Simulation summary

crystal, space group, system, theory, remark, result, experiment
IrLiSe₂, "P3m1, trigonal", -, r2SCAN, -, ΔHf -0.68 eV/atom, -
La₂O₇Ti₂, "Fd3̄m, cubic", -, LDA, -, net magnetization 0.00 μB per atom, -
Sr2AlNbO6, Fm-3m, -, evGW0, -, theoretical band-gap energy 5.43 eV, -
"AlN: AlN with 3 N, 1 Sc and 1 Si added, and 2 Al removed, in charge state +1, structure 4ff747", -, -, our DFT code (PBEsol), -, energy difference ΔE with respect to the starting configuration -0.57 eV, -
Y₃Si₅ contact to 2.5 × 10²⁰ cm⁻³ doped Si with La first and 2/3 Sn in atomic plane 1, -, -, our DFT code (PBE), -, electron injection barrier 0.219 eV; work of separation 2.72 J/m²; depth of the Fermi level in the slab's own bands 0.00 eV; base-10 logarithm of the contact resistivity to p-type material -8.65 Ω cm², -
germanium containing 10^19.63 gallium atoms per cm³ and grown at 900 °C, -, -, VASP (PBEsol with hybrid band edges), -, log10 of the hole concentration in cm⁻³ 19.63; acceptor depth 0.00817 eV; dopant supersaturation -0.656 eV, -
⅔ CH3 + ⅓ Cl on Si(111) at −3% strain, -, -, our DFT code (LDA), counted from the hydrogen-terminated face, Δ(surface stress) 0.131 N/m, -
anti-PbCl2-type Rb₂S, -, substitutional phosphorus impurity at the sulfur site (P_S), "r²SCAN+rVV10, against HSE06's band edges", -, "trap depth of the deepest defect level, relative to the nearest band edge 1.11 eV; donor depth below Ec 2.14 eV; EA − EV 2.01 eV", -
As₅KLa₂Pa₂, "R3̄m, rhombohedral", -, PBE, -, ΔHf -1.15 eV/atom, -
CsNiRu₂Sb₃, "Immm, orthorhombic", -, r²SCAN+rVV10, -, net magnetization 0.00 μB per atom, -
BiAsO4, I41/amd, -, r²SCAN+D4, -, volume 14.1 Å3/atom, BiAsO4 (P21/c): volume 13.35 Å³/atom (diffraction)
layer of lonsdaleite-structure carbon of thickness 20 µm containing 2×10¹⁵ dopant atoms per cm³, -, -, VASP (PBE), an upper limit, log10 of the tunneling current density at breakdown -20 A/cm², -